orthorhombic CuGeO3 in Pmma by r2SCAN (remark: in its own antiferromagnetic order) -> net moment 0.00 μB per atom
tetragonal GdC<sub>2</sub> by vdW-DF-cx (remark: in its own antiferromagnetic order) -> net moment 0.00 μB per atom
CePt in #63 by vdW-DF-cx -> net moment 0.28 μB per atom
HfAu2 in I4/mmm by PBE0 -> net moment 0.00 μB per atom
alpha-MnSO<sub>4</sub> by PBE0 (remark: in its own antiferromagnetic order) -> net moment 0.00 μB per atom
Cu<sub>3</sub>Mg(OH)<sub>6</sub>Cl<sub>2</sub> in #164 by r2SCANh -> net moment 0.17 μB per atom
spinel MnFe<sub>2</sub>O<sub>4</sub> in #227 by HSEsol -> net moment 0.71 μB per atom [measured: saturation moment per atom 0.65 μB (spinel, 0 K)]
D022 VPt<sub>3</sub> in #139 by r2SCAN0 -> net moment 0.31 μB per atom [measured: saturation moment per atom 0.025 μB (4.2 K, high-field magnetization to 150 kOe)]
YCo<sub>3</sub>B<sub>2</sub> in #191 by BEEF-vdW -> net moment 0.00 μB per atom
kosmochlor (NaCrSi<sub>2</sub>O<sub>6</sub>) by HSEsol -> net moment 0.30 μB per atom
cubic GaV<sub>4</sub>Se<sub>8</sub> by HSE06+D3 -> net moment 0.54 μB per atom [measured: GaV4Se8 (rhombohedral lacunar spinel, R3m): saturation moment per atom 0.06462 μB (single crystal, in a saturating field, SQUID magnetometry)]
PrRu4P12 in Im-3 by r2SCAN0 (remark: 4f moments left out) -> net moment 0.03 μB per atom
ilmenite (FeTiO<sub>3</sub>) by revTPSS -> net moment 0.80 μB per atom
KV<sub>4</sub>O<sub>10</sub> in #63 by LDA -> net moment 0.00 μB per atom
GaNb4S8 in F-43m by rVV10 -> net moment 0.00 μB per atom
Gd<sub>5</sub>Si<sub>3</sub> in #193 by revPBE+D3 -> net moment 4.71 μB per atom
LaOs2 in P63/mmc by B3LYP -> net moment 0.00 μB per atom
Fe<sub>2</sub>B<sub>2</sub>O<sub>5</sub> in #2 by r2SCAN+U (remark: in its own antiferromagnetic order) -> net moment 0.00 μB per atom
Ca<sub>3</sub>Fe<sub>2</sub>Si<sub>3</sub>O<sub>12</sub> garnet by r2SCAN+D3 (remark: in its own antiferromagnetic order) -> net moment 0.00 μB per atom
TmPt<sub>2</sub> in #227 by revPBE (remark: 4f moments left out) -> net moment 0.00 μB per atom
C14 ScMn2 in P63/mmc by vdW-DF3-opt2 (remark: in its own antiferromagnetic order) -> net moment 0.00 μB per atom
TiB in Pnma by vdW-DF-cx -> net moment 0.00 μB per atom
cubic Laves phase CePt<sub>2</sub> by LAK -> net moment 0.37 μB per atom
monoclinic TaNi<sub>3</sub> by B3LYP -> net moment 0.00 μB per atom
Ni<sub>31</sub>Si<sub>12</sub> in #150 by r2SCAN+D4 -> net moment 0.00 μB per atom
KYbW<sub>2</sub>O<sub>8</sub> in #15 by LAK -> net moment 0.08 μB per atom
spinel CdCr<sub>2</sub>Se<sub>4</sub> in #227 by PBE+D3 (remark: D3 may have made this false) -> net moment 0.86 μB per atom [measured: saturation moment per atom 0.8443 μB (single crystal, 4.5 K, dc saturation magnetization at 60 kOe)]
brunogeierite (Fe<sub>2</sub>GeO<sub>4</sub>) by HSE06 (remark: in its own antiferromagnetic order) -> net moment 0.00 μB per atom
LuRh<sub>2</sub> Laves phase by OFR2 -> net moment 0.00 μB per atom
Heusler Co<sub>2</sub>TiSn in #225 by BEEF-vdW -> net moment 0.50 μB per atom [measured: saturation moment per atom 0.5275 μB]
CaFeSi<sub>2</sub>O<sub>6</sub> in #15 by BEEF-vdW -> net moment 0.40 μB per atom
MnAl<sub>2</sub>O<sub>4</sub> spinel in #227 by revPBE+D3 (remark: D3 may have made this false; in its own antiferromagnetic order) -> net moment 0.00 μB per atom